Simulation summary

Crystal & Symmetry & System & Theory & Remark & Static permittivity & experiment \\
\hline
ordered Mg$_{0.75}$Cd$_{0.25}$S$_{0.25}$Se$_{0.25}$Te$_{0.5}$ & Cm & - & PBEsol & - & 8 & - \\
Ba$_4$As$_2$HBr & R-3m, rhombohedral & +3% biaxial strain in the (0001) plane, other dimensions held & r2SCAN+D4 & - & 20 & - \\
calcium telluride (CaTe) & P6$_3$/mmc, hexagonal & at 1.5 GPa, started as NiAs type & r2SCAN & - & 11 & - \\
Rb4Pd2AsP3 & Pm & - & PBEsol & doubtful & 12 & - \\
InSbF6 & C2/m & - & r2SCAN & - & 10 & - \\
magnesium metavanadate (MgV$_2$O$_6$) & C2/m, monoclinic & - & PBEsol & - & 12 & - \\
Cs$_2$NaAsBr$_2$Cl$_4$ & I4/mmm, tetragonal & - & PBEsol & - & 12 & - \\
HP-bismuth oxide & P31c, trigonal & -1.6% biaxial strain in the (10-10) plane & PBEsol & - & 60 & unstrained Bi2O3 (P21/c): static permittivity 40 \\
ZnIn$_2$HfO$_6$ & R3, rhombohedral & - & r2SCAN+D3(BJ) & - & 16 & - \\
Ba$_2$Cu$_2$Cd$_2$S$_5$ & C2/m, monoclinic & +2% uniaxial strain along [001] & r2SCAN & - & 15 & - \\
gallium oxide (Ga$_2$O$_3$) & Pbcn, orthorhombic & -1% biaxial strain in the (100) plane & PBEsol & - & 17 & unstrained Ga2O3 (C2/m): static permittivity 10 (approximate) \\
RbAg$_2$AuS$_2$ & C2/m, monoclinic & - & r2SCAN & - & 8 & - \\
KNaC$_2$N$_2$ & C2/c, monoclinic & - & r2SCAN & - & 6 & - \\
B3 calcium oxide & - & - & r2SCAN+D4 & - & 7 & CaO (Fm-3m): static permittivity 11.1 (infrared dielectric response) \\
BN & F-43m & - & r2SCAN+D3(BJ) & - & 7 & static permittivity 7.1 (cubic, 300 K, IR reflectivity) \\
Y$_5$LiS$_8$ & I-4, tetragonal & - & PBEsol & - & 28 & - \\